NaMgBO₃ [C2/c, No. 15] (ε_[100] = +1%, uniaxial) was studied in GGA-PBE, where its length of lattice vector a equals 5.108 Å, its b-axis lattice constant equals 8.854 Å, its c-axis lattice parameter equals 5.574 Å, its density ρ equals 2.830 g/cm³, its mean nearest-neighbor separation equals 1.700 Å and its shortest Mg–X distance (X in the first shell) equals 2.089 Å. In experiments on NaMgBO3 (C2/c), a = 5.013, b = 8.801, c = 5.528 Å (295 K, powder X-ray diffraction, on the paper's own axes). Li₂CuAlN₂ [Pmn2₁, No. 31] was studied in PET-MAD-S 1.6 (machine-learned potential), where its formation enthalpy equals -0.58 eV atom⁻¹. Within r2SCAN+rVV10, a 2D sheet of CdNiCl₄ is found to have a largest on-site spin moment of 1.614 μB. ordered In₀.₂₅Ga₀.₇₅As₀.₇₅Sb₀.₂₅ [Cm, No. 8] (ε_[001] = +4.5%, uniaxial) was studied in r²SCAN, where its volume equals 26.3 A^3/atom. Within r²SCAN, AlN [Fm-3m] (at 3 GPa) is found to have an electron band mass of 0.40 m_e. Within GGA-PBEsol, CaMgHfGe2 [Cmmm] (+1% biaxial strain in the (001) plane) is found to have a length of lattice vector a of 9.883 Å, a b-axis lattice constant of 10.39 Å, a c-axis lattice parameter of 3.999 Å, a density ρ of 6.278 g/cm³, a mean nearest-neighbor separation of 2.726 Å and a shortest Ca–X distance (X in the first shell) of 2.920 Å. KScSn2O6 [P4/mmm] was studied in GGA-PBEsol, where its volume equals 12.8 A^3/atom. PbZrO₃ (lead(II) zirconate) [Pnma, No. 62] (ε_[010] = +3%, uniaxial) was studied in GGA-PBEsol, where its volume equals 14.1 A^3/atom. When unstrained PbZrO3 (Pbam) is measured, the volume is 14.25 Å³/atom (300 K, diffraction).